Calculated properties

LDA (VWN) predicts that a two-dimensional crystal of ordered GeS0.5Se0.5 (in-plane εxx = εyy = +2.4%) has a computed band gap of 1.25 eV.

PET-OMAD-S (machine-learned potential) predicts that LiPtO6Cl (space group No. 149) has a volume of 10.6 Å^3/atom.

DFT (PBE) predicts that Co3CuTe4 (space group P2/m) has a formation enthalpy of -0.05 eV atom⁻¹.

DFT (PBE) predicts that TiVSi4 (space group Amm2) (-1.5% uniaxial strain along [001]) has a longest Si bond length in the first coordination shell of 3.004 Å and a mean transverse strain ε_trans of 0.320 %.

DFT (PBEsol) predicts that ordered Sc0.5In0.5N (space group No. 8) (uniaxial strain ∥ [100]: -3.6%, transverse dimensions constant) (remark: doubtful) has an electron effective mass of 0.34 mₑ.

DFT (PBE) predicts that scandium vanadium silicide (ScVSi2) (space group No. 31) ((001) biaxial strain, ε = +1%) has a volume of 15.7 Å^3/atom.

PBE+U predicts that cesium rubidium chromium fluoride (Cs2RbCrF6) (space group No. 225) has a volume of 20.5 Å^3/atom.

DFT-LDA predicts that BN (space group P-6m2) (started as WC type) has a volume of 5.7 Å^3/atom. Experimentally, BN (F-43m) has a volume of 5.91 Å³/atom (diffraction).

DFT (PBEsol) gives tantalum oxide (Ta2O5) (space group No. 65) (pressurized to 2.5 GPa) a computed band gap of 2.12 eV. Measurements on Ta2O5 (phase not stated) at ambient pressure find a band gap of 3.9 eV.

PBE0@PBE predicts that a sheet of InS (-0.75% biaxial strain in its plane) has a computed band gap of 3.60 eV.

r2SCAN meta-GGA gives gallium selenide (GaSe) (space group No. 140) (uniaxial strain ∥ [110]: +2.4%, transverse dimensions constant) an E(ε) − E(0) of 1.745 meV per atom and a uniaxial normal stress (compression negative) of 1.150 GPa.

DFT (PBEsol) predicts that B3Al5N8 (space group No. 8) has a computed minimum direct band gap of 4.173 eV.